First-principles data

1. cubic BAs [No. 216]: AM05 c33 278 GPa, c44 151 GPa, c66 151 GPa [measured: C44 149 GPa (cubic, single crystal, 298 K)]
2. rock-salt EuSe [Fm-3m]: DFT-HSE06 NAC-corrected ω_max at Γ 175 cm^-1, LO(Γ) frequency 175 cm^-1 [measured: zone-centre LO phonon 176 cm⁻¹ (cubic, 4.2 K, Raman scattering)]
3. C16 Zr2Ni [I4/mcm]: DFT-r2SCAN formation enthalpy -0.30 eV atom⁻¹ [measured: formation enthalpy -93.61 kJ/mol, or -0.3234 eV/atom (298 K, direct synthesis calorimetry)]
4. UO2 [No. 225]: DFT-PBE total magnetic moment per atom 0.67 Bohr magnetons per atom
5. GdMnO3 [No. 62]: PBE+D3 formation enthalpy -2.68 eV atom⁻¹
6. B1 BaSe: DFT-HSE06 volume per atom 36.5 Å³/atom [measured: volume 35.94 Å³/atom (diffraction)]
7. CrF2 [No. 14]: DFT-HSE06 lattice parameter a 3.595 Å, length of lattice vector b 4.727 Å, lattice constant c 5.536 Å, lattice angle β 121.41 deg [measured: a = 3.513, b = 4.713, c = 5.565 Å (293 K, powder XRD, on the paper's own axes)]
8. hcp Zn [P63/mmc]: PBE+D3 volume per atom 14.2 Å³/atom [measured: volume 15.21 Å³/atom (diffraction)]
9. Tl2Ba2CaCu2O8 [No. 139]: DFT-r2SCAN compressional wave velocity vp 4.67 km/s, transverse sound velocity vt 2.60 km/s, Debye characteristic temperature 350 K [measured: Debye temperature 250 K (calorimetric, low-temperature limit, approximate)]
10. LuNi2B2C [I4/mmm]: MS2 lattice parameter a 3.437 Å, lattice constant c 10.512 Å [measured: a = 3.464, c = 10.631 Å (diffraction)]
11. Ta2AlC MAX phase [No. 194]: PET-MAD, harmonic, on a structure that the potential relaxed and DFT didn't (remark: without LO-TO splitting) top zone-centre optical mode 607 cm^-1
12. Ni2Mo3O8 [No. 186], based on the r²SCAN + U crystal structure: PBE0 theoretical band-gap energy 3.53 eV [measured: band gap 1.7 eV (polar hexagonal A2Mo3O8 (kamiokite type), single crystal, optical transmittance)]
13. langbeinite-type Tl2Cd2(SO4)3: r2SCAN+D3 (remark: D3 may have made this false) volume per atom 14.8 Å³/atom [measured: volume 14.69 Å³/atom (diffraction)]
14. URu2Si2 [No. 139]: DFT (LDA) formation enthalpy -0.59 eV atom⁻¹
15. famatinite-type Cu3SbSe4: r2SCAN+D4 volume per atom 22.3 Å³/atom [measured: volume 22.59 Å³/atom (diffraction)]
16. BaGa2Si2O8 [No. 15]: r2SCAN+D3 static dielectric constant ε0 7.9 [measured: BaGa2Si2O8 (phase not stated): static permittivity 7.6 (ceramic, at microwave frequency)]
17. rock-salt RbH: HSE06+D3 theoretical band-gap energy 3.88 eV [measured: optical gap 4.91 eV (at an unstated temperature, by optical transmission)]
18. wurtz-stannite AgCd2GaS4: r2SCAN+rVV10 lattice parameter a 8.133 Å, length of lattice vector b 6.889 Å, lattice constant c 6.606 Å [measured: a = 8.139, b = 6.939, c = 6.601 Å (293 K, diffraction, on the paper's own axes)]
19. TiOCl [No. 59]: B3LYP (remark: it relaxed far from the starting structure; in its own antiferromagnetic order) total magnetic moment per atom 0.00 Bohr magnetons per atom
20. HfRh3 [Pm-3m]: MS2 total magnetic moment per atom 0.00 Bohr magnetons per atom
21. TiAu2 [No. 139]: BLYP lattice parameter a 3.539 Å, lattice constant c 8.745 Å [measured: a = 3.43 Å]
22. WTe2 [No. 31]: rVV10 total magnetic moment per atom 0.00 Bohr magnetons per atom
23. cubic BaF2, with r2SCAN cell and atomic positions: DFT-HSE06 (remark: on the structure from r²SCAN, of the electrons alone, at long wavelengths) index of refraction (n) 1.48, n_max − n_min 0.000 [measured: refractive index 1.45]
24. hexagonal HoMnO3 [No. 185]: DFT-PBE compression modulus 156 GPa
25. Co2B [No. 140]: HSEsol formation enthalpy -0.09 eV atom⁻¹
26. zircon-type YAsO4 [No. 141]: DFT-PBE volume per atom 13.5 Å³/atom [measured: volume 12.40 Å³/atom (diffraction)]
27. tetragonal LiYF4: DFT-r2SCAN (remark: the highest of several in any direction) LO(Γ) frequency 587 cm^-1
28. Mn2O3 [Pbca]: DFT (LDA) formation enthalpy -1.77 eV atom⁻¹ [measured: formation enthalpy -958 kJ/mol (orthorhombic)]
29. Lu5Sn3 [No. 193]: revPBE+D3 formation enthalpy -0.71 eV atom⁻¹
30. Mn3O4 [No. 141]: r2SCANh spin moment of manganese 4.01 μ_B [measured: ordered moment 3.25 μB (hausmannite, for Mn, 4.7 K, octahedral B' site)]
31. YCrO4 [I41/amd]: PBE+U theoretical band-gap energy 0.38 eV
32. GdFeO3-type YTiO3: BEEF-vdW volume per atom 11.8 Å³/atom [measured: volume 11.47 Å³/atom (127 K, diffraction)]